DFT results

KZnP in P6_3/mmc, #194, (11-24) surface plane
functional: r²SCAN
ionization potential: 3.6 eV

CdAsP in I2_12_12_1, #24
functional: HSE06
formation energy: -0.1 eV/atom

Hf2CuGa3 in Cm, #8
functional: r²SCAN
ratio of the second-greatest to the greatest of the three principal plasma energies: 0.82
share of sunlight that a flat surface absorbs: 47 %
transmittance of daylight through a film 10 nm thick: 26 %
plasmonic quality −ε1/ε2 at 633 nm: 0.00
reflectance at 633 nm: 48 %
contrast of the reflectance between polarisations at 633 nm: 5 points

CuNbO3F in P-1, #2
functional: r²SCAN+U with independent particles and r²SCAN+U's gap
spread of the onset of absorption between polarisations: 0.32 eV
electronic permittivity by independent particles: 4.55
absorption coefficient at 589 nm: 0.00 per μm
limiting solar efficiency of a film 50 nm thick: 3.6 %

KBa4Sb3O in I4/mcm, #140
functional: MPB, on r²SCAN with the gap of HSE06
shortest wavelength at which a waveguide's dispersion is anomalous: 1015 nm

WC-type ZrSe
functional: r²SCAN
width of the hyperbolic range of photon energy: 0.00 eV
chroma C*: 2
lightness L*: 73.7
redness a*: 1
yellowness b*: 2
share of sunlight that a flat surface absorbs: 53 %

ordered Mg0.25Zn0.75Te in I-42m, #121
functional: HSE06
calculated least direct gap: 2.35 eV
density: 5.03 g/cm³
energy above competing phases: 11 meV/atom
observed: Mg0.25Zn0.75Te (alloy, F-43m): band gap 2.4 eV (UV-vis-NIR transmittance)

HfIrAl5 in P4/mmm, #123, (101) surface plane
functional: r²SCAN
work function: 4.0 eV

SrB2S4 in P2_1/c, #14
functional: HSE06
calculated least direct gap: 3.82 eV
calculated band gap with spin-orbit coupling: 3.82 eV

zinc-blende Ge0.5Si0.5 in F-43m, #216
functional: Boltzmann equation in r²SCAN
share of the lattice thermal conductivity that is tunnelling between modes at 300 K by the Boltzmann equation in r2SCAN: 0.00 %
ratio of the best direction's lattice thermal conductivity to the worst's at 300 K by the Boltzmann equation in r2SCAN: 1.00
lattice thermal conductivity in its worst direction at 300 K by the Boltzmann equation in r2SCAN: 135.14 W/(m K)
mean width of the phonons, as a share of their frequency, at 300 K by the Boltzmann equation in r2SCAN: 0.20 %
mean lattice thermal conductivity in r2SCAN at 300 K: 135.1 W/(m K)

PZT 50/50 in P4mm, #99
functional: Meep, on r²SCAN with the gap of HSE06
efficiency of a flat lens's zone at 633 nm: 53.9 %

FePt2 in I4/mmm, #139, (102) surface plane
functional: r²SCAN
work function: 4.9 eV

mu-Ta6Fe7
functional: r²SCAN
magnetic moment: 0.0 μB/atom

Ag2CdGeSe4 in I-4, #82, (001) surface plane
functional: r²SCAN
remark: may be polar
surface energy: 0.5 J/m2

CuPt-ordered In0.5Ga0.5P in R3m, #160, (10-11) surface plane
functional: r²SCAN
remark: may be polar
surface energy: 0.9 J/m2

lead orthogermanate in P4_2/mbc, #135
functional: r²SCAN, of the electrons alone, at long wavelengths
birefringence: 0.006
refractive index: 2.303

Fe5Ir3 in Cmmm, #65
functional: r²SCAN
formation energy: -0.2 eV/atom

Sc4O in Cmce, #64, (041) surface plane
functional: r²SCAN+rVV10
surface energy: 1.4 J/m2

AgAl3As2Te2 in P-4m2
functional: a thermal average over PBEsol's bands (fitted to HSE06's, with spin-orbit coupling)
remark: not converged
holes' conductivity mass on HSE06's bands: 0.730 mₑ

LaZnC in C2/m
functional: r²SCAN
density: 5.89 g/cm³
energy above competing phases: 25 meV/atom
cohesive energy: 4.67 eV/atom
states at Fermi level: 0.84 per eV per atom

Sb4TeS2 in R-3m, #166
functional: Meep, on r²SCAN+D4
wire-grid extinction ratio at 248 nm: 20.4 dB
wire-grid transmittance at 248 nm: 48 %

BiSc3Te2 in Immm, #71
functional: r²SCAN
magnetic moment: 0.0 μB/atom

CaMg2Bi2 in P-3m1
functional: derived from AMSET without the carriers' screening of phonons (r²SCAN's bands fitted to HSE06's, with spin-orbit coupling), and from the phonons' Boltzmann equation (r²SCAN)
peak figure of merit with holes at 600 K for the lattice scaled from 300 K: 0.266

AlSiCN in P3m1, #156, temperature: 300
functional: Boltzmann equation in the hybrid HSE06
mean lattice thermal conductivity at 300 K by the Boltzmann equation in HSE06: 313.57 W/(m K)
lattice thermal conductivity in its worst direction at 300 K by the Boltzmann equation in HSE06: 240.46 W/(m K)
ratio of the best direction's lattice thermal conductivity to the worst's at 300 K by the Boltzmann equation in HSE06: 1.46
mean width of the phonons, as a share of their frequency, at 300 K by the Boltzmann equation in HSE06: 0.20 %
share of the lattice thermal conductivity that is tunnelling between modes at 300 K by the Boltzmann equation in HSE06: 0.00 %